FeNbO₆Sr₂ (#123), +4.5% biaxial strain in the (110) plane by DFT-r2SCAN → lattice constant a 3.998 Å, lattice constant c 8.420 Å, density 5.196 g/cm³, mean distance to the nearest neighbour 2.140 Å, shortest distance from Nb to its first shell of neighbours 1.989 Å, longest distance from Nb to its first shell of neighbours 1.999 Å
Al₃As₂Sb (#156) by DFT-PBEsol (remark: doubtful) → mean distance to the nearest neighbour 2.493 Å, lattice constant c 10.14 Å
NaSbTe₂ (#166), +3.6% uniaxial strain along [0001] by DFT-PBEsol (remark: without LO-TO splitting) → top optical phonon 166 cm⁻¹
Zn2SnGeO6 (R3) by DFT-PBE (remark: doubtful) → hole mass (harmonic mean over directions) 2.460 m_e
ordered Mg₀.₂₅Cd₀.₂₅Zn₀.₅Se (#6) by DFT-PBEsol → energy of formation -0.75 eV per atom
NaAsF6 (Fm-3m) by GLLB-SC → computed band gap 9.41 eV
ordered Cd₀.₅Zn₀.₅O (#8), started as Cm (form 1) by PET-OMat-S (machine-learned potential) → volume 14.6 Å³ per atom
LuGa2AlSe6 (R3) by DFT-PBE → volume 23.5 Å³ per atom
ordered PdGe₀.₅Si₀.₅ (#31), +1% uniaxial strain along [010] by DFT-PBE → longest distance from Si to its first shell of neighbours 2.912 Å, mean transverse strain -0.369 %
In₂O₃ (#62) by r2SCAN+D3(BJ) (remark: doubtful: it includes the strain energy of another functional's geometry) → energy of formation -1.68 eV per atom [measured: In2O3 (Ia-3): formation enthalpy -1.921 eV/atom (298 K)]
PdS₂ (#61), -0.8% biaxial strain in the (010) plane by PBE+D3(BJ) → lattice constant a 5.466 Å, lattice constant b 5.590 Å, lattice constant c 7.060 Å, density 5.250 g/cm³, mean distance to the nearest neighbour 2.162 Å, shortest distance from Pd to its first shell of neighbours 2.336 Å [measured: PdS2 (Pbca): a = 5.46, b = 5.541, c = 7.531 Å (powder, on the paper's own axes); unstrained PdS2 (Pbca): density 4.75 g/cm³]
C₄Mo₃Ta₃ (#156), -0.8% biaxial strain in the (0001) plane by DFT-PBE → density of states within about 0.4 eV of the Fermi level 0.477 states/eV per atom, energy relative to the unstrained cell 2.668 meV/atom, mean in-plane stress, positive in tension -4.064 GPa
AlAsNP (#187) by SCAN → density of states within about 0.2 eV of the Fermi level 0.617 states/eV per atom, mean Fermi velocity 4.186 10⁵ m/s
Mg6As3Bi (R-3m), -1.5% biaxial strain in the (0001) plane by DFT-PBEsol → volume 24.6 Å³ per atom
InN₅Sc₂Y₂ (#12) by DFT-r2SCAN → hole mass (harmonic mean over directions) 0.584 m_e
HfTa₃ (#187) by DFT-r2SCAN → density of states within about 0.2 eV of the Fermi level 1.312 states/eV per atom, mean Fermi velocity 3.564 10⁵ m/s